DFT results

| Compound | Symmetry | Case | Method | Remark | Result | experiment |
|---|---|---|---|---|---|---|
| ZnTiAg2 | Fm-3m | on the lattice of ZnTiPt2 | PBE | - | density of states within about 0.2 eV of the Fermi energy 0.465 states/eV per atom; Fermi velocity averaged over the Fermi surface 4.265 10⁵ m/s | - |
| TiW5 | Cmmm | at 3 GPa | PBEsol | - | computed Eg 0.0 eV | - |
| trigonal Rb3BiSbCl9 | P3m1 | - | PBEsol | - | average electron effective mass 0.97 mₑ | - |
| rock-salt RbCl | - | - | PBEsol+D3(BJ) | - | computed direct band gap 5.074 eV | band gap 8.3 eV |
| trigonal Hf3S3Te2Se | P31m | - | PBE+D3(BJ) | doubtful | density of states within about 0.2 eV of the Fermi energy 0.098 states/eV per atom | - |
| theta-TaN | P-6m2 | at 12 GPa | LDA | - | mean atomic volume 10 Å³ per atom | TaN (P-6m2) at ambient pressure: volume 10.78 Å³/atom (diffraction) |
| orthorhombic Zr2CSi | Pmmn | at a pressure of 4.5 GPa | r2SCAN | - | unit-cell parameter a 3.301 Å; unit-cell parameter b 5.109 Å; c-axis lattice parameter 7.503 Å; mass per unit volume 5.840 g/cc; average distance from each atom to its closest neighbor 2.365 Å; smallest first-neighbour distance of carbon 2.286 Å | - |
| rhombohedral Mn3FeSi4 (manganese iron silicide) | R3 | [0001], [11-20] shear strain component = +4.5% | SevenNet-l3i5 (machine-learned potential) | - | strain energy 5.189 meV per atom; shear stress 3.231 GPa | - |
| gray Se | - | - | PBEsol | doubtful: it relaxed to a cell whose proportions differ from the given one's by over 8% | computed direct band gap 0.415 eV | smallest direct gap 1.95 eV (at an unstated temperature) |
| rhombohedral NaBiSe2 (sodium bismuth selenide) | R-3m | - | PBEsol | - | frequency of the lowest Γ-point optical mode (negative values denote imaginary frequencies) 77.61 cm⁻¹ | - |
| orthorhombic Ti3MoN2 (titanium molybdenum nitride) | Imm2 | -2% isotropic strain within the (100) plane | PBEsol | - | strain energy 9.348 meV per atom; mean in-plane normal stress in the tension-positive convention -6.168 GPa | - |
| Al2NP | R3m | +1% biaxial strain in the (0001) plane | PBE+D3(BJ) | - | mean atomic volume 15 Å³ per atom | - |
| rhombohedral C | R-3m | -0.8% isotropic strain within the (0001) plane | rev-vdW-DF2 | - | strain energy 4.557 meV per atom; mean in-plane normal stress in the tension-positive convention -10.08 GPa | - |
| tetragonal Nb-Ni-Zn compound NbNi9Zn2 | P4/mmm | - | rSCAN | - | computed Eg 0.0 eV | - |
| trigonal PbGe2SnTe5 | P3m1 | P3m1 site ordering, fraction of unlike pairs = 10% | MS2 | doubtful: it includes the strain energy of another functional's geometry | energy relative to the P3m1 ordering with 20% unlike pairs 6.741 meV per atom | - |
| PbBr2 | R-3m | started as R-3m (form 1) | LDA (VWN) | - | computed Eg 2.3 eV | PbBr2 (Pnma): band gap 4.1 eV (8 K, two-photon excitation spectroscopy) |